{"compound": "Ga5SbAs6", "space_group": "#25", "method": "GGA-PBEsol", "DOS near EF (about ±0.4 eV) [states/eV per atom]": 0.205}
{"compound": "Zr3Au", "space_group": "#223", "system": "using the Ta3Au cell parameters", "method": "vdW-DF-cx", "DOS near EF (about ±0.2 eV) [states/eV per atom]": 0.923}
{"compound": "SnGeSiN4", "space_group": "Cm", "system": "+1% biaxial strain in the (001) plane, other dimensions held", "method": "GLLB-SC", "calculated bandgap [eV]": 2.2}
{"compound": "Zr2Ni", "space_group": "I4/mcm", "system": "at 4 GPa", "method": "r²SCAN", "DOS near EF (about ±0.2 eV) [states/eV per atom]": 0.884}
{"compound": "B2NP", "space_group": "#187", "method": "PBE+D3(BJ)", "lowest ω_opt(Γ) (< 0 if imaginary) [cm-1]": -222.1}
{"compound": "SrHfRu4Si4", "space_group": "#12", "system": "ε_biax = +1.6% in the (010) plane, all other strains zero", "method": "RPBE", "calculated bandgap [eV]": 0.0}
{"compound": "MgPbZr2S6", "space_group": "#25", "system": "(100)-plane biaxial strain: -0.5%", "method": "GGA-PBEsol", "unit-cell parameter a [Å]": 4.345, "cell parameter along the b axis [Å]": 9.913, "unit-cell edge length c [Å]": 6.259, "mass per unit volume [g/cm³]": 3.735, "mean nearest-neighbour distance [Å]": 2.434, "d_min(Zr–first shell) [Å]": 2.317}
{"compound": "cubic CdS", "space_group": "#216", "system": "uniaxial [001] strain of -1.5%", "method": "Stillinger-Weber (force field)", "cell volume per atom [Å^3/atom]": 25, "expt.": "unstrained CdS (F-43m): volume 24.81 Å³/atom (diffraction)"}
{"compound": "PtNi2IrGe2Si2", "space_group": "#6", "method": "GGA-PBEsol", "mass per unit volume [g/cm³]": 10.58, "mean nearest-neighbour distance [Å]": 2.345, "unit-cell parameter a [Å]": 5.410, "cell parameter along the b axis [Å]": 3.450, "unit-cell edge length c [Å]": 5.936, "conventional unit-cell parameter β [deg]": 90.16}
{"compound": "ordered SnS0.5SeTe0.5", "space_group": "#156", "method": "rSCAN", "remark": "doubtful: it includes the strain energy of another functional's geometry", "ΔEf [eV per atom]": -0.1}
{"compound": "Cd3HgZn2Se6", "space_group": "#8", "system": "using the Cd3HgZn2S6 cell parameters", "method": "GGA-PBE", "harmonic mean of the directional hole effective masses [m_0]": 0.179}
{"compound": "MnPt3", "space_group": "#123", "method": "GGA-PBEsol", "remark": "not the ground state", "mass per unit volume [g/cm³]": 18.26, "mean nearest-neighbour distance [Å]": 2.738, "unit-cell parameter a [Å]": 3.871, "unit-cell edge length c [Å]": 3.884, "mean bond length between the Mn site and its 12 nearest neighbours [Å]": 2.741}
{"compound": "Ta3VO10", "space_group": "#6", "system": "pressurized to 3 GPa", "method": "LDA", "maximum first-shell bond length around tantalum [Å]": 2.230, "relative volume change [%]": -2.791}
{"compound": "Ti3Ni3Al2", "space_group": "Pm", "system": "+2% uniaxial strain along [001]", "method": "GGA-PBE", "DOS near EF (about ±0.2 eV) [states/eV per atom]": 0.881}
{"compound": "NiS", "space_group": "#194", "system": "using the NiSe cell parameters", "method": "optB88-vdW", "DOS near EF (about ±0.2 eV) [states/eV per atom]": 0.870, "Fermi-surface average of vF [10⁵ m/s]": 2.972, "max. atomic spin moment ms [Bohr magnetons]": 0.000, "expt.": "unstrained NiS (hexagonal, P63/mmc): ordered moment 1.7 μB (for Ni, neutron diffraction)"}
{"compound": "PtCuGe2", "space_group": "#58", "method": "SevenNet-l3i5 (machine-learned potential)", "ΔEf [eV per atom]": -0.2}
{"compound": "ordered VSSe0.5Te0.5", "space_group": "#156", "method": "rev-vdW-DF2", "mass per unit volume [g/cm³]": 5.196, "mean nearest-neighbour distance [Å]": 2.433, "unit-cell parameter a [Å]": 3.309, "unit-cell edge length c [Å]": 12.56, "mean bond length between the V site and its 6 nearest neighbours [Å]": 2.478}
{"compound": "LiInPI", "space_group": "#160", "method": "PBE+D3(BJ)", "ΔEf [eV per atom]": -0.6}
{"compound": "calcite-type GaBO3", "system": "ε_biax = +3% in the (10-10) plane, all other strains zero", "method": "r²SCAN", "remark": "doubtful", "harmonic mean of the directional hole effective masses [m_0]": 1.743}
{"compound": "clinoenstatite (MgSiO3)", "space_group": "#14", "system": "(010)-plane biaxial strain: +1.6%", "method": "mBJ", "CBM effective mass [m_0]": 0.49}
{"compound": "Ti5SiN8", "space_group": "#82", "system": "uniaxial [100] strain of -1%", "method": "GGA-PBE", "remark": "doubtful", "harmonic mean of the directional hole effective masses [m_0]": 1.465}
{"compound": "ZrTi2N3", "space_group": "#63", "method": "PET-OMat-S (machine-learned potential)", "bulk modulus B [GPa]": 250}
{"compound": "GeSi2O6", "space_group": "C222", "method": "GGA-PBE", "cell volume per atom [Å^3/atom]": 15}
{"compound": "Sr2ZrTiO6", "space_group": "P4/mcc", "system": "+2% biaxial strain in the (001) plane", "method": "rigid-ion Morse (force field)", "cell volume per atom [Å^3/atom]": 14}